Simulation summary

ilmenite-type NiMnO$_3$ (R$\bar{3}$, No. 148) was studied in r2SCAN+rVV10, where its net magnetization equals 0.2 μB/atom. In experiments on NiMnO3 (R-3), the saturation moment per atom is 0.152 μB (0 K). An ultrathin sheet of TlI (biaxial strain ε$_∥$ = +0.5%) was studied in SevenNet-0 (machine-learned potential), where its minimum optical phonon frequency ω$_{min}$ at the Γ point (imaginary modes negative) equals 18.00 1/cm. Ni$_4$SiGe$_3$ (Cm, No. 8) was studied in PBE+rVV10L (remark: doubtful: it includes the strain energy of another functional's geometry), where its ΔH$_f$ equals -0.3 eV atom⁻¹. LiSbO$_2$ (C2/c, No. 15) was studied in SevenNet-l3i5 (machine-learned potential), where its ΔH$_f$ equals -1.3 eV atom⁻¹. Within r2SCAN, In$_8$CuAg$_3$ (C222, No. 21) (-2.4% [100] uniaxial strain, lateral dimensions fixed) is found to have a DOS within ~0.4 eV of E$_F$ of 0.337 states/eV per atom and a uniaxial stress (tension positive) of -2.196 GPa. Within PBEsol, Cd$_3$S$_2$Te (P$\bar{3}$m1, No. 164) (remark: doubtful: it includes the strain energy of another functional's geometry) is found to have a ΔH$_f$ of -0.4 eV atom⁻¹. LaB$_6$ (Pm$\bar{3}$m, No. 221) was studied in MACE-MPA-0 (machine-learned potential) (remark: without LO-TO splitting), where its highest optical phonon frequency at Γ equals 1246 1/cm. When it is measured, the highest zone-centre phonon is 1258 cm⁻¹ (single crystal, A1g mode, highest of the Raman-active modes, Raman scattering). Within PBE, a sheet of W2Se3Te (+3.2% biaxial strain in its plane) is found to have an energy relative to the unstrained structure of 25.09 meV/atom and an avg. in-plane σ$_{2D}$ (tension > 0) of 3.700 N/m. Within MACE-MPA-0 (machine-learned potential), Sn$_8$CuPd (C222, No. 21) is found to have an average volume per atom of 25 Å^3/atom. NiMnBa$_2$O$_6$ (P4/mmm, No. 123) (-0.5% [110] uniaxial strain) was studied in PBE, where its average volume per atom equals 12 Å^3/atom. Within PET-OMat-S (machine-learned potential), HfWGe2Si2 (C2) (remark: without LO-TO splitting) is found to have a highest optical phonon frequency at Γ of 372 1/cm. zinc-blende GaAs (+3% [110] uniaxial strain) was studied in PBE+D3(BJ), where its average volume per atom equals 23 Å^3/atom. In the lab, unstrained GaAs (F-43m) shows a volume of 22.59 Å³/atom (diffraction). CdZn3SO3 (Pm) (+1.5% biaxial strain in the (001) plane, other dimensions held) was studied in PET-OMat-S (machine-learned potential), where its minimum optical phonon frequency ω$_{min}$ at the Γ point (imaginary modes negative) equals 45.05 1/cm. SiGe5N8 (Pm) was studied in r2SCAN, where its average volume per atom equals 12 Å^3/atom. Nb$_3$S$_4$ (P6$_3$/m, No. 176) was studied in r2SCAN (remark: doubtful: it includes the strain energy of another functional's geometry), where its ΔH$_f$ equals -1.3 eV atom⁻¹. Within PBE, RbHgCl3 (Pm-3m) is found to have a bulk elastic modulus of 29 GPa. Al$_5$CuPt$_2$ (Pm, No. 6) (+3% (010) biaxial strain) was studied in PBE, where its calculated VBM–CBM gap equals 0.0 eV. Within PBEsol, cubic perovskite WSrO$_3$ is found to have a bulk elastic modulus of 212 GPa. Within r2SCAN+SOC, Ti$_2$CSi (Pmc2$_1$, No. 26) is found to have a calculated VBM–CBM gap of 0.0 eV. Mn$_3$NiLi$_2$O$_8$ (R$\bar{3}$m, No. 166) was studied in PBE (remark: not the ground state), where its ΔH$_f$ equals -1.7 eV atom⁻¹. Zr$_3$Hf$_2$C$_5$ (R$\bar{3}$m, No. 166) was studied in PBE, where its unit-cell parameter a equals 3.313 Å, its cell parameter along the c axis equals 40.58 Å, its crystal density equals 8.921 g/cm3, its avg. NN distance r$_{NN}$ equals 2.339 Å, its shortest Hf nearest-neighbour distance equals 2.329 Å and its longest Hf bond length in the first coordination shell equals 2.333 Å. Within SevenNet-0 (machine-learned potential), a sheet of HfSeTe (+2.4% biaxial strain in its plane) is found to have an energy relative to the unstrained structure of 6.709 meV/atom and an avg. in-plane σ$_{2D}$ (tension > 0) of 0.986 N/m. Within PBEsol, GeSiCSn (Pmm2, No. 25) (under 20 GPa pressure) is found to have a unit-cell parameter a of 2.997 Å, a cell length b of 3.952 Å, a cell parameter along the c axis of 5.148 Å, a crystal density of 6.303 g/cm3, an avg. NN distance r$_{NN}$ of 2.019 Å and a shortest Sn nearest-neighbour distance of 2.143 Å. Within PBEsol, Ga$_3$AsSb$_2$ (P3m1, No. 156) (remark: doubtful) is found to have a crystal density of 5.487 g/cm3. Within PBEsol, IrTiO$_4$ (Cmmm, No. 65) is found to have an average volume per atom of 11 Å^3/atom. C15 Al$_2$Sc (Fd$\bar{3}$m, No. 227) (+1.5% (001) biaxial strain) was studied in WC, where its average volume per atom equals 18 Å^3/atom. Within PBE, Al$_2$YLaS$_6$ (R32, No. 155) (+1.2% (0001) biaxial strain) is found to have a calculated VBM–CBM gap of 1.4 eV. Ta$_2$O$_5$ (Cmmm, No. 65) (+3% (001) biaxial strain) was studied in PBE, where its calculated E$_g$ (direct) equals 2.770 eV. Experimentally, unstrained Ta2O5 (Amm2) has a band gap of 4.0 eV (powder, diffuse reflectance). Within LAK, SrAl2Si2 (P-3m1) is found to have an average volume per atom of 23 Å^3/atom. Within CHGNet 0.3.0 (machine-learned potential), ScAsO$_4$ (I$\bar{4}$, No. 82) is found to have a minimum optical phonon frequency ω$_{min}$ at the Γ point (imaginary modes negative) of 41.84 1/cm. Cd$_2$SeTe (P$\bar{4}$m2, No. 115) was studied in PBE, where its average volume per atom equals 33 Å^3/atom. InPd$_2$Sr$_2$ (C2/c, No. 15) (+3% (100) biaxial strain) was studied in PBEsol, where its DOS within ~0.2 eV of E$_F$ equals 0.461 states/eV per atom, its energy relative to the unstrained structure equals 11.09 meV/atom and its average in-plane stress (tensile positive) equals 2.322 GPa.